| crystal | space group | case | functional | calculated energy band gap [eV] | observed |
|---|---|---|---|---|---|
| Rb2SF4Br2 | I4/mmm | on the lattice of Rb2SeF4Br2 | DFT-LDA | 1.29 | - |
| ZnTe | F-43m | +4.5% shear strain between [001] and [110] | HSE | 2.07 | unstrained ZnTe (F-43m): band gap 2.3 eV (300 K) |
| barium aluminum oxide (Ba3AlO) | Pm-3m, cubic | - | LAK | 0.00 | - |
| ordered Mg0.25Cd0.25Zn0.5O | I-4m2, tetragonal | biaxial ε_∥ = +1%, (001) plane | DFT-LDA | 0.51 | - |
| tellurium trioxide | R-3c, rhombohedral | - | HSE | 2.93 | optical gap 3.1 eV (at an unstated temperature, by diffuse reflectance) |
| NaO2Cl | C2/c | -0.5% uniaxial strain along [001] | GGA-PBEsol | 2.38 | - |
| ordered Mg0.25Zn0.75Se | P-4m2, tetragonal | using the MgZn3S4 cell parameters | GGA-PBEsol | 2.09 | - |
| Pb2Fe2OS2F2 | I4/mmm, tetragonal | P = 4 GPa | GGA-PBEsol | 0.00 | - |
| Y4Lu2WO12 | P-1 | - | HSE | 4.49 | - |
| Ba2Ag2SeTeH2 | P4mm, tetragonal | - | r²SCAN | 1.97 | - |
| chalcopyrite beryllium silicon nitride | - | biaxial ε_∥ = -1%, (110) plane | r²SCAN | 4.14 | - |
| manganese hafnium chloride (MnHfCl6) | R-3, rhombohedral | - | HISS | 5.26 | - |
| ordered SrSe0.5Te0.5 | P4/mmm, tetragonal | - | DFT-LDA | 1.63 | - |
| CdSnSSe | R-3m | on the lattice of PbSnSSe | HSE03 | 0.78 | - |
| zirconium niobium gallium carbide (Zr3NbGa2C2) | P3m1, trigonal | - | HSE | 0.00 | - |
| lithium scandium telluride (LiScTe2) | P-3m1, trigonal | - | r²SCAN | 0.81 | - |
| SrLaAg2Ga2 intermetallic | P-3m1, trigonal | - | HISS+SOC | 0.00 | - |
| Mn6SSe2Te3 | Pm, monoclinic | using the Mg6SSe2Te3 cell parameters | HISS | 1.83 | - |
| ordered Ga2S2Te0.5Se0.5 | Imm2, orthorhombic | - | evGW0@r2SCAN | 3.77 | - |
| AlBP2 | Pmn21, orthorhombic | uniaxial [100] strain of +2.25%, laterally clamped | LC-ωPBE | 5.98 | - |
| Nb2AlMo intermetallic | P4/mmm, tetragonal | - | HSE | 0.00 | - |
| KBaGaO3 | C2/m | - | GW (G0W0 from r2SCAN) | 4.23 | - |
| ordered MgHf0.5Zr0.5Cu2 | P4/mmm, tetragonal | - | GGA-PBEsol | 0.00 | - |
| Al3BP3As | Pmm2, orthorhombic | biaxial ε_∥ = -1%, (001) plane | ωB97X | 5.81 | - |
| Ta3V2 intermetallic | Fmmm, orthorhombic | - | DFT-LDA | 0.00 | - |
| rubidium scandium chloride (RbSc2Cl7) | Cmmm, orthorhombic | biaxial ε_∥ = -1.5%, (001) plane | vdW-DF3-opt2 | 2.44 | - |
| TaAg2Ga3 | P4mm | on the lattice of TaAg2Al3 | HSE | 0.00 | - |
| SnHfSi2O8 | C2/m, monoclinic | - | B1WC | 4.48 | - |
| aluminum phosphate | Cmmm, orthorhombic | using the AlAsO4 cell parameters | HSE12 | 4.19 | unstrained AlPO4 (phase not stated): optical gap 8.1 eV |
| wurtzite boron phosphide | - | - | HSE | 1.67 | BP (adamantine, F-43m): band gap 2.0 eV (300 K) |
| Cd3SSeTe | Cm, monoclinic | - | r²SCAN | 0.94 | - |
| ordered Sn0.25Si0.75 | Pmmn, orthorhombic | [010] axis strained uniaxially by -4.5% | mBJ | 0.75 | - |